Computed values

[PBEsol0] WO3 (Pbcn), +2.4% uniaxial strain along [001]: calculated minimum direct band gap = 3.556 eV; vs experimental value: unstrained WO3 (P21/c): smallest direct gap 3.5 eV (direct optical gap, photoelectrochemical)
[DFT-PBEsol] Ni₂CoCuIn₂ (P3m1), (0001) plane strained biaxially by +3%, remaining dimensions unchanged: average nearest-neighbor distance ⟨dNN⟩ = 2.551 Å, minimum first-shell coordination distance d_min of Cu = 2.588 Å, distance from copper to the furthest atom in its first coordination sphere = 2.997 Å
[hybrid DFT (HSE06)] RhPtAgAl (F-43m), at 15 GPa: average volume per atom = 14.0 A^3/atom
[DFT-PBEsol] Ca3GeO (Imma), +0.75% uniaxial strain along [010]: calculated Eg = 0.00 eV; vs experimental value: unstrained Ca3GeO (Imma): band gap 0.8 eV (powder, diffuse reflectance)
[r²SCAN+D3(BJ)+SOC] C₁₆H₁₆N₂Te₄ (P1̄) (remark: doubtful): orientationally averaged effective hole mass (harmonic average) = 2.058 m_0
[HSE06+D3(BJ)] C₁₆H₄F₆P₂O₂ (P1̄): calculated minimum direct band gap = 2.267 eV, G_VRH = 4.60 GPa, isotropic Young's modulus in the Voigt–Reuss–Hill (VRH) scheme = 12.09 GPa, polycrystalline Poisson's ratio ν (Hill average) = 0.315
[PET-MAD-S 1.6 (machine-learned potential)] Y₂TaNbSn₂ (P4̄m2), [110]–[001] shear strain: +4.5%: strain energy = 6.435 meV/atom, shearing stress = 1.940 GPa
[DFT-PBEsol] Fr4AgBr3 (Cmmm): longitudinal wave velocity of the polycrystalline aggregate = 1.819 km/s, transverse wave speed cT in a polycrystalline solid = 0.962 km/s, Debye temperature ΘD from the average sound velocity = 86.87 K
[DFT (LDA)] NaCaSb (F4̄3m): CBM effective mass = 0.56 m_0
[GFN1-xTB (tight binding)] Pb₃CdSe₄ (P4/mmm), biaxial ε∥ = -1%, (100) plane: average volume per atom = 25.6 A^3/atom
[DFT-PBEsol] Fe3Ir2Ni5 (P3m1), +3% uniaxial strain along [0001]: calculated Eg = 0.00 eV
[PET-OMat-S (machine-learned potential)] MgCd₇S₄Se₄ (P3m1): formation energy from the elements = -0.72 eV atom⁻¹
[v2-sregTM] Mg₂Hf₂Ti (I4/mmm): DOS within ~0.2 eV of EF = 0.729 states/eV per atom
[PET-MAD-S 1.6+D3(BJ) (machine-learned potential)] delafossite LaCuO₂, biaxial ε∥ = -3%, (112̄0) plane: average volume per atom = 17.2 A^3/atom; vs experimental value: unstrained LaCuO2 (R-3m): volume 18.10 Å³/atom (diffraction)
[HSE06+D3(BJ)] SbAs5S3Se6 (Cm), +3% uniaxial strain along [100], other dimensions held: calculated minimum direct band gap = 1.040 eV
[MACE-MPA-0 (machine-learned potential)] CaEuFe₄Si₄ (Cmmm), biaxial ε∥ = -2%, (010) plane: average volume per atom = 15.3 A^3/atom
[hybrid DFT (HSE06)] Cu₄Zr₂Te₅S (Cm), biaxial ε∥ = +3%, (001) plane: average volume per atom = 25.5 A^3/atom
[DFT (r2SCAN)] AgF, sheet: lattice parameter along the a axis = 3.338 Å, average nearest-neighbor distance ⟨dNN⟩ = 2.378 Å, thickness d from the bottommost to the topmost atom = 2.882 Å, minimum first-shell coordination distance d_min of Ag = 2.378 Å, distance from silver to the furthest atom in its first coordination sphere = 2.378 Å
[hybrid DFT (HSE06)] RaAs2O6 (P-31m), +2.4% uniaxial strain along [1-100], other dimensions held: average nearest-neighbor distance ⟨dNN⟩ = 1.946 Å, minimum first-shell coordination distance d_min of Ra = 2.754 Å, distance from radium to the furthest atom in its first coordination sphere = 2.781 Å
[DFT-PBEsol] Na2ZrSeO6 (R-3): low-frequency dielectric constant = 26.2
[SG4] CdZn₄SeTe₄ (Imm2): formation energy from the elements = -0.39 eV atom⁻¹
[DFT (r2SCAN)] Ti₂Pt₂InSb (I4̄2d), biaxial ε∥ = -1.2%, (001) plane: calculated minimum direct band gap = 0.889 eV
[DFT-PBEsol] dhcp Pd: DOS within ~0.2 eV of EF = 2.155 states/eV per atom, average band velocity magnitude at EF = 2.387 10⁵ m/s, G_VRH = 48.80 GPa, isotropic Young's modulus in the Voigt–Reuss–Hill (VRH) scheme = 135.7 GPa, c11 = 279.2 GPa, c12 = 190.2 GPa; vs experimental value: Pd (Fm-3m): shear modulus 43 GPa (polycrystal), Young's modulus 112 GPa (in tension)
[SevenNet-0 (machine-learned potential)] Sr₂CdBi₂ (Cmc2₁): average volume per atom = 35.8 A^3/atom
[DFT (r2SCAN)] MgMnSi (P4/nmm), under uniaxial strain of -1.2% in the [001] direction: magnetic moment per atom = 0.82 Bohr magnetons per atom
[MGGAC] ScCr₂AlO₆ (R3) (remark: doubtful): CBM effective mass = 2.10 m_0
[DFT-PBEsol] TaMo₇ (Immm): average volume per atom = 15.6 A^3/atom
[rVV10] C₃H₄I₂O₂ (P2₁/c), under 1.5 GPa: orientationally averaged effective hole mass (harmonic average) = 1.578 m_0
[PBEsol+SOC] Ru₂CoAl₂ (I4/mmm): magnetic moment per atom = 0.54 Bohr magnetons per atom
[r²SCAN+D3(BJ)-ATM] Ti₃N₂O (C2/m): formation energy from the elements = -2.27 eV atom⁻¹
[SevenNet-0 (machine-learned potential)] Y4IrSe3 (Cmmm): average volume per atom = 24.8 A^3/atom
[DFT (r2SCAN)] Ni₃AgPb₂Bi (Cm): DOS within ~0.2 eV of EF = 0.575 states/eV per atom